First-principles data

HfSnO4 in C2/m, #12 by DFT (r2SCAN) -> enthalpy of formation -2.85 eV per atom
NiZnSn2 in P-3m1, #164, (10-10) face, 10.8 Å film by DFT (PBEsol) -> DOS within ~0.2 eV of EF 0.445 states/eV per atom
tetragonal Sr2MgWO6, (100) face, 8.2 Å film by DFT (LDA) -> E_vac − E_CBM 3.89 eV
ZrTiSi2 in Pmn21, #31, (100) face, 5.6 Å film by DFT (PBE) -> surface energy σ 1.82 J/m^2
2H-SnS2 in P-3m1, sheet, 3 layers by r2SCAN+D3(BJ) -> theoretical bandgap 1.79 eV [measured: SnS2 (P-3m1): band gap = 2.27 eV (monolayer)]
GeSi5N8 in I-4, #82, Al incorporated on the Si sublattice (site 2 of 2), 20% Al by DFT (r2SCAN) -> net μ_spin per cell 1 μB, max. atomic spin moment ms 0.102 μB
AgCuF4 in P21/c, #14, (001) face, 10.6 Å film by DFT (PBE) (remark: doubtful: it includes the strain energy of another functional's geometry) -> surface energy σ 0.07 J/m^2
B20 MnSi in P213 by DFT (LDA) (remark: doubtful: it includes the strain energy of another functional's geometry) -> enthalpy of formation -0.55 eV per atom [measured: formation enthalpy = -14.48 kcal/mol (298 K)]
Nb2AsP in Imm2, #44, (010) face, 5.1 Å film by rev-vdW-DF2 -> DOS within ~0.2 eV of EF 0.965 states/eV per atom
Mg4Zn3O7 in C2/m, (001) surface, 13.4 Å film by revPBE (remark: doubtful: it includes the strain energy of another functional's geometry) -> surface energy σ 0.96 J/m^2
Ba3P4 in Fdd2, #43, (010) face, 9.2 Å film by CHGNet 0.3.0 (machine-learned potential) -> surface energy σ 0.15 J/m^2
FePd in R-3m, #166, (10-10) face, 4.6 Å film by MEAM (force field) -> surface energy σ 1.95 J/m^2
GaTe, Si incorporated on the Ga sublattice (site 2 of 3) in a sheet, 16.7% Si by r2SCAN+D3(BJ) (remark: doubtful) -> work function 3.28 eV
GaB2As3 in P3m1, #156 by DFT (r2SCAN) -> DOS within ~0.4 eV of EF 0.067 states/eV per atom
TiCo5 in R32, #155 by DFT (PBE) (remark: doubtful) -> DOS within ~0.4 eV of EF 1.117 states/eV per atom, spin polarisation of the electronic states near the Fermi level -38.75 %, max. atomic spin moment ms 1.272 μB, polarization-averaged intraband plasma energy 3.655 eV, bare in-plane plasma frequency ωp,ab 3.710 eV, Drude ħω_p (c-axis component) 3.543 eV
Be2Ir4GaAl in R-3m, #166, neutral Be-on-Ga antisite defect, 32-atom cell by DFT (PBEsol) -> DOS within ~0.4 eV of EF 0.399 states/eV per atom
Ge3Si in Imm2, #44, neutral Ge vacancy defect (next to 2 Ge and 2 Si), 32-atom cell by DFT (PBEsol) -> average nearest-neighbor outward relaxation at the defect site -0.267 angstrom, largest host-atom relaxation distance 0.503 angstrom
MgCdSTe in P3m1, #156, under +1% of biaxial strain in the (0001) plane (on the ordered crystal's own axes) by DFT (PBE) -> unit-cell parameter a 4.427 angstrom, lattice parameter c 7.090 angstrom
C15 ZrV2 in Fd-3m, #227, neutral vanadium-on-Zr antisite defect, 24-atom cell, V-rich by RPBE (remark: doubtful: it includes the strain energy of another functional's geometry) -> defect formation energy 0.36 eV
β-TiCl3 in P63/mcm, Ru substituting for Ti, 1 in 6 by rev-vdW-DF2 -> unit-cell parameter a 6.151 angstrom, lattice parameter c 5.673 angstrom, average of the 6 shortest interatomic distances from the doping site 2.381 angstrom, per-atom volume change ΔV/V0 -0.516 %
RuCS in Pmn21, #31, (100) face, 7.1 Å film by DFT (PBE) -> DOS within ~0.2 eV of EF 0.431 states/eV per atom
Ba2NbTiO6 in P4/mmm, #123, Cs incorporated on the Ba sublattice, 1 in 6 by DFT (PBE) (remark: doubtful) -> substitutional energy 2.72 eV
zinc blende CdSe, (110) face, 6.5 Å film by PBE+D4 -> surface energy σ 0.47 J/m^2
Ni2GeSi in Pmn21, (100) surface, 5.1 Å film by DFT (PBEsol) -> DOS within ~0.2 eV of EF 0.441 states/eV per atom
GeSi3 in R-3, #148, neutral Si vacancy defect, 32-atom cell by DFT (PBEsol) -> DOS within ~0.4 eV of EF 0.193 states/eV per atom
YAl3N4 in P3m1, #156, (11-20) face, 4.9 Å film by DFT (PBE) -> surface energy σ 1.37 J/m^2
VMoN2 in P-3m1, #164, (10-10) face, 9.7 Å film by DFT (LDA) -> work function 4.73 eV
TaNb2N3 in Amm2, #38, S incorporated on the N sublattice (next to 2 Nb and 4 Ta), 16.7% S by DFT (LDA) -> DOS within ~0.4 eV of EF 0.189 states/eV per atom
CdZnS2 in P3m1, neutral Cd vacancy, 36-atom cell, from the pure elements by DFT (PBE) -> defect formation energy 3.66 eV
AlB2P3 in P3m1, #156, (11-20) face, 8.5 Å film by HSEsol -> theoretical bandgap 1.15 eV
2H epsilon-GaSe by DFT (LDA) -> theoretical largest gap near EF 0.688 eV, theoretical electronic gap between occupied and empty levels 0.688 eV [measured: band gap = 2.1 eV (layered bulk, photoluminescence)]
wurtzite ZnS in P63mc, (11-20) surface, 5.8 Å film by HSE06@PBE -> ionisation energy 7.07 eV [measured: ZnS (phase not stated): ionisation energy = 7.5 eV (photothreshold)]